- B20 RuGe (space group P213): evGW0 calculated band gap 0.3 eV; vs observed: band gap 0.15 eV (B20 cubic, ceramic, electrical resistivity)
- NiV2O6 (space group P4_2/mnm, #136): r²SCAN+U+rVV10 density 4.88 g/cm³, energy above competing phases 81 meV/atom
- ε-Ti2N: r²SCAN, harmonic lowest optical phonon at Γ (negative if imaginary) by r2SCAN 78 cm⁻¹, highest phonon at Γ without the LO shift by r2SCAN 642 cm⁻¹, lowest phonon among the waves that double the cell (negative if imaginary) by r2SCAN 143 cm⁻¹, most imaginary phonon (negative, or 0 if there is none) by r2SCAN 0 cm⁻¹, top of the phonon spectrum by r2SCAN 642 cm⁻¹, mean phonon frequency by r2SCAN 360 cm⁻¹
- Ca3Pd6Sn5 (space group Pmmn, #59): r2SCAN formation energy -0.7 eV per atom